Simulation summary

Q: What does DFT-PBE give for Li$_2$BiNbO$_6$ in #146?
A: The formation enthalpy is -1.86 eV/atom.

Task: estimate the EAM (force field) result for L12 AlNi$_3$.
Answer: atomic volume 12.1 Å^3/atom

Task: estimate the PBEsol+D3(BJ) result for RbAgS in P4/nmm (on the lattice of RbNaS).
Answer: electron effective mass m* 0.18 m_e

Q: What does DFT-PBEsol give for a nanosheet of ordered MoS$_{0.5}$Se$_{1.5}$ (uniaxial ε = +3.2% along the shortest lattice translation)?
A: The in-plane strain perpendicular to the loading direction is -0.750 %.

Measurements on SmOCl (P4/nmm) find a volume of 17.76 Å³/atom (diffraction).
Q: What does DFT-PBEsol give for SmOCl in #129?
A: The atomic volume is 17.2 Å^3/atom.

Q: What does DFT-PBEsol give for HfGeO4 in Cmmm?
A: The static ε$_r$ is 20.4.

Q: What does DFT-PBEsol give for CuAu-ordered GaP$_{0.5}$As$_{0.5}$ (-0.5% [001] uniaxial strain) (remark: without LO-TO splitting)?
A: The maximum zone-center phonon frequency (no LO-TO splitting) is 345 1/cm.

Task: estimate the PET-OMat-S (machine-learned potential) result for PbHgS$_2$ in #160.
Answer: atomic volume 31.4 Å^3/atom

As measured, YNi2B2C (I4/mmm) has a = 3.526 Å (298 K).
Q: What does DFT-PBE give for YNi$_2$B$_2$C in #139?
A: The unit-cell edge length a is 3.538 Å, the lattice constant c is 10.43 Å, the ρ$_{calc}$ is 6.101 g/cc, the nearest-neighbor distance averaged over all atoms is 1.860 Å, the smallest first-neighbour distance of carbon is 1.493 Å and the maximum first-shell bond length around carbon is 1.493 Å.

Task: estimate the DFT (LDA) result for In3GaSe4 in I-42m.
Answer: atomic volume 24.8 Å^3/atom

Task: estimate the PW91 result for NbMnCoAl in #216 (-0.5% isotropic strain within the (001) plane) (remark: without LO-TO splitting).
Answer: maximum zone-center phonon frequency (no LO-TO splitting) 326 1/cm

Task: estimate the AM05 result for ordered Ba$_{0.5}$Ca$_{0.5}$O in #166.
Answer: atomic volume 25.1 Å^3/atom

Q: What does DFT-PBEsol give for Pb$_2$TiSnO$_6$ in #225 (uniaxial [110] strain of +2%, laterally clamped)?
A: The E$_{strained}$ − E$_{unstrained}$ is 2.828 meV per atom and the uniaxial stress σ (positive in tension) is 3.785 GPa.

Task: estimate the MACE-MPA-0 (machine-learned potential) result for CoMnVS$_4$ in #74.
Answer: K$_0$ 72 GPa

Q: What does DFT-PBEsol give for antifluorite Li2Te in Fm-3m (at 1 GPa)?
A: The electron effective mass m* is 0.34 m_e.

Task: estimate the MACE-MPA-0 (machine-learned potential) result for Sc$_3$InGa$_2$N$_6$ in #8 (biaxially strained by +1.5% in the (001) plane, cell otherwise fixed).
Answer: E$_{strained}$ − E$_{unstrained}$ 6.366 meV per atom and direction-averaged in-plane stress σ$_{ip}$ (positive for tension) 5.880 GPa

Measurements on Ta (bcc, Im-3m) at ambient pressure find a bulk modulus of 194 GPa (ultrasonic measurement).
Task: estimate the DFT-PBEsol result for Ta in #229 (under 2 GPa pressure).
Answer: K$_0$ 216 GPa

Task: estimate the DFT-PBE result for Na$_4$SiO$_4$ in #2 (-1% [010] uniaxial strain).
Answer: E$_{strained}$ − E$_{unstrained}$ 0.372 meV per atom and uniaxial stress σ (positive in tension) -0.857 GPa

Task: estimate the DFT-PBEsol result for beta′-AgZn in Pm-3m.
Answer: density of states N(E) averaged over approximately E$_F$ ± 0.2 eV 0.235 states/eV per atom and average Fermi velocity 14.22 10⁵ m/s

Q: What does DFT-r2SCAN give for BaSi in #63 (under 0.5 GPa pressure)?
A: The density of states N(E) averaged over approximately E$_F$ ± 0.2 eV is 0.244 states/eV per atom.

Experimentally, KI (Fm-3m) at ambient pressure has a band gap of 6.32 eV (from Wannier series limit, n=1 and 2 lines, optical exciton series).
Task: estimate the HSE06@PBE result for KI in P63/mmc (at 3 GPa).
Answer: calculated band gap E$_g$ 5.04 eV

Task: estimate the RPBE result for MnSbO3 in R3m (-3% biaxial strain in the (0001) plane, other dimensions held) (remark: doubtful).
Answer: density of states N(E) averaged over approximately E$_F$ ± 0.2 eV 0.128 states/eV per atom and degree of spin polarisation around E$_F$ 99.16 %

Q: What does DFT (LDA) give for ilmenite-type MnSnO$_3$ (+3% isotropic strain within the (0001) plane)?
A: The net magnetic moment μ is 0.00 μB/atom.

Q: What does PET-MAD-S 1.6 (machine-learned potential) give for LiPb in #187?
A: The lowest zone-center optical phonon frequency (negative if imaginary) is 167.1 1/cm.